Computed values

SCAN run on ordered In0.5Ga0.5Te [#123] finished: ΔH_f = -0.2 eV per atom
DFT (PBE) run on lead tin titanium oxide (PbSnTi2O6) [#123] (remark: doubtful: it includes the strain energy of another functional's geometry) finished: ΔH_f = -2.2 eV per atom
PET-OMat-S (machine-learned potential) run on zirconium titanium nitride (Zr5TiN6) [#12] finished: ΔH_f = -1.8 eV per atom
DFT (PBE) run on CoCu3 intermetallic [#225] finished: ΔH_f = 0.2 eV per atom
DFT (PBE) run on Lu5Cr2In4 intermetallic [#55] finished: ΔH_f = -0.2 eV per atom
AM05 run on rock-salt tantalum monocarbide finished: ΔH_f = -0.7 eV per atom [experiment: formation enthalpy -144.1 kJ/mol (compiled thermochemical value)]
DFT-LDA run on sodium bismuth oxide (NaBiO2) [#194] finished: ΔH_f = -1.2 eV per atom
r²SCAN+rVV10 run on TiSi3C4 [#156] (remark: doubtful: it includes the strain energy of another functional's geometry) finished: ΔH_f = -0.3 eV per atom
PBE+rVV10L run on zinc phosphide (Zn3P2) [#224] finished: ΔH_f = 0.0 eV per atom [experiment: Zn3P2 (P42/nmc): formation enthalpy -160 kJ/mol (298 K, thermochemical tables)]
AM05 run on silver aluminium telluride (AgAlTe2) [#38] (remark: doubtful: it includes the strain energy of another functional's geometry) finished: ΔH_f = -0.1 eV per atom
r2SCAN meta-GGA run on HfZr3O8 [Pm] (remark: doubtful: it includes the strain energy of another functional's geometry) finished: ΔH_f = -3.8 eV per atom
DFT (PBEsol) run on ordered Sr0.5Ca0.5RuO3 [#121] (remark: doubtful: it includes the strain energy of another functional's geometry) finished: ΔH_f = -2.0 eV per atom